Simulation summary

Ba6Mg19Al4 (F-43m) was studied in DFT (r2SCAN), where its bulk modulus B0 equals 29 GPa. copper magnesium tin telluride (Cu₂MgSnTe₄) (No. 82) was studied in DFT (r2SCAN), where its bulk modulus B0 equals 47 GPa. copper scandium indium oxide (Cu₃Sc₂InO₆) (No. 193) was studied in hybrid DFT (HSE06), where its calculated Eg equals 3.16 eV. Within DFT (r2SCAN), BeGeAsP (No. 9) is found to have a bulk modulus B0 of 84 GPa. P₂O₃(001) surface (No. 2) was studied in r2SCAN+rVV10, where its E_surf equals 0.11 J/m2. Within DFT (r2SCAN), CaSc₂₂TcSe₂₄S₂₄ (No. 1) is found to have a mean atomic volume of 21.7 Å3/atom. Within r2SCAN+rVV10, BaLa3Ga4 (Pmmn) is found to have a mean atomic volume of 29.3 Å3/atom. 3R-AgScO₂ was studied in hybrid DFT (HSE06), where its calculated minimum direct energy gap equals 4.16 eV, its calculated band-gap energy (incl. SOC) equals 3.53 eV, its volumetric mass density equals 5.54 g/cm^3 and its formation energy ΔEcp relative to the most competing phases equals -28 meV/atom. When it is measured, the optical gap is 3.8 eV (powder, diffuse reflectance). the Ru-Rh compound Ru₂Rh₃ (No. 164) was studied in DFT (r2SCAN), where its volumetric mass density equals 12.43 g/cm^3, its formation energy ΔEcp relative to the most competing phases equals 6 meV/atom, its atomization energy per atom equals 5.78 eV per atom and its density of states at the Fermi energy equals 1.00 per eV per atom. nickel gallium silicide (Ni₄GaSi₇) (No. 215) was studied in DFT-PBEsol, where its net magnetization equals 0.00 μB/atom. Ba3Zr3O8 (P4/mmm) was studied in DFT (r2SCAN), where its bulk modulus B0 equals 126 GPa. Within DFT (r2SCAN), barium phosphide (BaP₁₀) (No. 36) is found to have a volumetric mass density of 2.94 g/cm^3, a formation energy ΔEcp relative to the most competing phases of -9 meV/atom and an atomization energy per atom of 3.61 eV per atom. Ni4Al2Ti9O25 (P21/m) was studied in DFT (r2SCAN), where its formation enthalpy equals -2.87 eV per atom. osmium aluminum silicide (Os₂AlSi) (No. 225) was studied in DFT (r2SCAN), where its mean atomic volume equals 12.9 Å3/atom. Y4Fe2O9 (P21/c) was studied in r2SCANh, where its calculated Eg equals 3.53 eV. A (20-21)-oriented surface of Sc-Fe-Os-Al compound ScFeOs₂Al₂ (No. 164) was studied in DFT (r2SCAN), where its work function φ equals 3.53 eV. Within r2SCAN+rVV10, the (110) surface of Ag2CdSi2P4 (I-4) is found to have an E_surf of 0.54 J/m2. Within DFT (r2SCAN), La₂BC (No. 12) is found to have a volumetric mass density of 5.21 g/cm^3, an atomization energy per atom of 5.80 eV per atom and a density of states at the Fermi energy of 0.596 per eV per atom. Ca₃Al₂Ge₃O₁₂ (No. 230) was studied in hybrid DFT (HSE06), where its mean atomic volume equals 11.1 Å3/atom. LiGdHg2Cd12S16 (I-42m) was studied in r2SCAN+rVV10, where its formation enthalpy equals -0.83 eV per atom. cesium yttrium telluride (CsY₃Te₄) (No. 166) was studied in r2SCAN+rVV10, where its calculated Eg equals 0.00 eV. Within DFT (r2SCAN), W₂Ru₄PdBeB₂ (No. 127) (nonmagnetic calculation) is found to have a formation enthalpy of -0.22 eV per atom. Within DFT-PBEsol, the Ta-Ir-Zn compound TaIr₅Zn₂ (No. 139) is found to have a calculated Eg of 0.00 eV. iron palladium beryllium boride (Fe₁₄Pd₄₄BeB) (No. 6) was studied in DFT (r2SCAN), where its formation enthalpy equals -0.14 eV per atom. Within DFT (r2SCAN), scandium titanium carbide (Sc₂Ti₆C₇) (No. 12) is found to have a mean atomic volume of 11.5 Å3/atom. Ni(NO3)2 (P-1) was studied in r2SCAN+U+rVV10, where its shear modulus equals 19 GPa and its Young's modulus equals 47 GPa. A (121)-oriented surface of Nb-Pt-Al compound NbPtAl (No. 74) was studied in DFT (r2SCAN), where its work function φ equals 4.44 eV. Ag2CdSiS4 (P21) was studied in the study of doping limits (r2SCAN, against HSE06's band edges), where its CBM energy minus n-type Fermi-level pinning energy equals 1.06 eV. AgPS₃ (No. 136) was studied in r2SCAN+rVV10, where its bulk modulus B0 equals 21 GPa. CaPtO3 (Cmcm) was studied in hybrid DFT (HSE06), where its calculated minimum direct energy gap equals 3.21 eV and its calculated band-gap energy (incl. SOC) equals 3.14 eV. Within DFT (r2SCAN), Ag₄(SO₄)Te (No. 198) is found to have a formation enthalpy of -0.75 eV per atom. Within DFT (r2SCAN), the Sr-Mg-Rh compound SrMg₂Rh₂ (No. 139) is found to have a volumetric mass density of 5.41 g/cm^3, a formation energy ΔEcp relative to the most competing phases of 80 meV/atom, an atomization energy per atom of 3.53 eV per atom and a density of states at the Fermi energy of 0.36 per eV per atom.